| compound | symmetry | method | remark | formation energy [eV per atom] | experiment |
|---|---|---|---|---|---|
| Nb2Mo2S7Se | P3m1, No. 156 | PET-OMat-S (machine-learned potential) | doubtful: it includes the strain energy of another functional's geometry | -0.88 | - |
| MgZn2 | C2/m, No. 12 | DFT-PBE | - | -0.04 | MgZn2 (P63/mmc): formation enthalpy -32.7 kJ/mol (298 K, tin solution calorimetry) |
| BaSrHf2O6 | R3m, No. 160 | DFT-r2SCAN | doubtful | -3.63 | - |
| AlB3N2P2 | P3m1, No. 156 | PBE+D3(BJ) | - | -0.23 | - |
| PrCrO3 | Pnma | PBE+U | - | -3.13 | - |
| Sc4YN5 | R-3m, No. 166 | DFT (LDA) | - | -2.24 | - |
| MgZnTe2 | R3m, No. 160 | DFT-PBEsol | - | -0.59 | - |
| LiLaCrO4 | P4/nmm, No. 129 | PBE+U | - | -2.75 | - |